crystal & symmetry & system & method & remark & volume [Å³/atom] & lab value \\
\hline
tetragonal Sr$_2$CaCr$_2$O$_6$ & No. 139 & - & PBE+U & - & 13.6 & - \\
tetragonal InGaTe$_2$ & No. 140 & uniaxial strain ∥ [001]: +2.4% & GGA-PBE & - & 31.3 & - \\
rhombohedral Li$_2$GeMoO$_6$ & No. 148 & at p = 6 GPa & r²SCAN & - & 9.2 & - \\
cubic iron platinum & No. 221 & - & GGA-PBEsol & not the ground state & 13.8 & FePt (P4/mmm): volume 13.80 Å³/atom (diffraction) \\
rhombohedral Ti$_8$C$_5$ & No. 166 & - & GFN1-xTB (tight binding) & - & 11.8 & - \\
hexagonal Sc$_2$CuGeN$_4$ & No. 187 & - & PET-OMAD-S (machine-learned potential) & - & 12.0 & - \\
beta-lead(II) fluoride & - & (111) biaxial strain, ε = -1.5% & PET-OMAD-S (machine-learned potential) & - & 16.9 & unstrained PbF2 (Fm-3m): volume 18.02 Å³/atom (diffraction) \\
orthorhombic hafnium diselenide & No. 29 & - & PBE+D3(BJ) & - & 22.3 & - \\